Computed values

formula; symmetry; experiment; functional; result
C4SO7; #146; -; PBEsol; "density ρ 2.284 g/cc; mean distance to the closest neighbouring atom 1.330 Å; lattice parameter a 5.565 Å; c lattice constant 15.62 Å; average distance from the C site to its 7 nearest neighbors 2.049 Å"
MgCd3Se4; #11; -; r2SCAN; "density ρ 6.269 g/cc; mean distance to the closest neighbouring atom 2.795 Å; lattice parameter a 6.911 Å; lattice parameter b 3.987 Å; c lattice constant 13.23 Å; conventional unit cell angle β 100.0 °"
Ti2PdAg; #225; -; r2SCAN; "density ρ 7.724 g/cc; mean distance to the closest neighbouring atom 2.787 Å; lattice parameter a 6.436 Å; average distance from the Ti site to its 8 nearest neighbors 2.787 Å"
Al5BP6; #12; -; PBEsol; "density ρ 2.951 g/cc; mean distance to the closest neighbouring atom 2.318 Å; lattice parameter a 18.27 Å; lattice parameter b 3.507 Å; c lattice constant 6.173 Å; conventional unit cell angle β 109.4 °"
Fe2Co7; #189; -; r2SCAN; "density ρ 8.754 g/cc; mean distance to the closest neighbouring atom 2.396 Å; lattice parameter a 6.910 Å; c lattice constant 2.405 Å; avg. 1NN shell distance (Co site) 2.516 Å"
NaBiTi2O6; #99; Na0.5Bi0.5TiO3 (alloy, rhombohedral perovskite, R3c): density = 6.01 g/cm³ (ceramic, X-ray density, powder XRD Rietveld); HSE06; "density ρ 5.467 g/cc; mean distance to the closest neighbouring atom 1.933 Å; lattice parameter a 5.318 Å; closest interatomic contact involving bismuth 2.243 Å"
SrCaSn2O6; #123; -; r2SCAN; "density ρ 5.784 g/cc; mean distance to the closest neighbouring atom 2.185 Å; lattice parameter a 4.045 Å; c lattice constant 8.089 Å; average distance from the Sn site to its 6 nearest neighbors 2.023 Å"
FeB2; P6/mmm; a = 3.045, c = 3.035 Å (diffraction); PBEsol; "density ρ 6.080 g/cc; mean distance to the closest neighbouring atom 1.900 Å; lattice parameter a 3.034 Å; c lattice constant 2.655 Å; average distance from the Fe site to its 12 nearest neighbors 2.198 Å"
Pd3Ag; #65; -; PBEsol; "density ρ 11.82 g/cc; mean distance to the closest neighbouring atom 2.742 Å; lattice parameter a 5.505 Å; lattice parameter b 7.947 Å; c lattice constant 2.742 Å; average distance from the Ag site to its 12 nearest neighbors 2.768 Å"
Pb5Ge4Si7; Pm; -; r2SCAN; "density ρ 6.093 g/cc; mean distance to the closest neighbouring atom 2.508 Å; lattice parameter a 7.066 Å; lattice parameter b 4.005 Å; c lattice constant 14.70 Å; conventional unit cell angle β 93.58 °"
NaAg2AlBr6; #225; -; HSE06; "density ρ 4.268 g/cc; mean distance to the closest neighbouring atom 2.750 Å; lattice parameter a 10.51 Å; avg. 1NN shell distance (Br site) 2.469 Å"
NpCuSbO; #129; -; PBEsol; "density ρ 10.64 g/cc; mean distance to the closest neighbouring atom 2.434 Å; lattice parameter a 3.939 Å; c lattice constant 8.818 Å; average distance from the Sb site to its 4 nearest neighbors 2.576 Å"
IrAuF6; R-3; -; PBEsol; "density ρ 7.476 g/cc; mean distance to the closest neighbouring atom 1.977 Å; lattice parameter a 5.094 Å; c lattice constant 14.92 Å; average distance from the Ir site to its 6 nearest neighbors 1.932 Å"
Cd7MgS6Se2; #156; -; HSE06; "density ρ 4.628 g/cc; mean distance to the closest neighbouring atom 2.552 Å; lattice parameter a 4.200 Å; c lattice constant 27.28 Å; average distance from the Mg site to its 4 nearest neighbors 2.535 Å"
BaTiIrGa; #216; -; HSE06; "density ρ 9.664 g/cc; mean distance to the closest neighbouring atom 2.922 Å; lattice parameter a 6.748 Å; average distance from the Ba site to its 8 nearest neighbors 2.922 Å"
Zr2Mn6B; #225; -; PBEsol; "density ρ 7.560 g/cc; mean distance to the closest neighbouring atom 2.184 Å; lattice parameter a 7.716 Å; avg. 1NN shell distance (Mn site) 2.028 Å"